{"compound": "wurtzite CdSe", "space_group": "P6₃mc", "lab value": "volume = 28.05 Å³/atom (diffraction)", "method": "rVV10", "atomic volume [Å³ per atom]": 30.0}
{"compound": "monoclinic K₃Cr₂P₃S₁₂", "space_group": "P2₁/c", "lab value": "volume = 25.68 Å³/atom (diffraction)", "method": "AM05", "remark": "it relaxed far from the starting structure", "atomic volume [Å³ per atom]": 28.6}
{"compound": "orthorhombic SrGa₂S₄", "space_group": "Fddd", "method": "AM05", "atomic volume [Å³ per atom]": 23.4}
{"compound": "Ag6Mo10O33", "space_group": "P-1", "lab value": "volume = 13.71 Å³/atom (diffraction)", "method": "HSEsol", "remark": "it relaxed far from the starting structure", "atomic volume [Å³ per atom]": 13.5}
{"compound": "tetragonal BaMn₂As₂", "space_group": "I4/mmm", "method": "LAK", "atomic volume [Å³ per atom]": 24.7}
{"compound": "antifluorite Na2S", "space_group": "Fm-3m", "lab value": "volume = 23.39 Å³/atom (diffraction)", "method": "revPBE+D3", "atomic volume [Å³ per atom]": 22.0}
{"compound": "orthorhombic TlTaS₃", "space_group": "Pnma", "lab value": "volume = 22.97 Å³/atom (diffraction)", "method": "AM05", "atomic volume [Å³ per atom]": 23.2}
{"compound": "dysprosium gallium garnet (Dy₃Ga₅O₁₂)", "lab value": "volume = 11.65 Å³/atom (300 K, diffraction)", "method": "r2SCAN+D3", "atomic volume [Å³ per atom]": 11.4}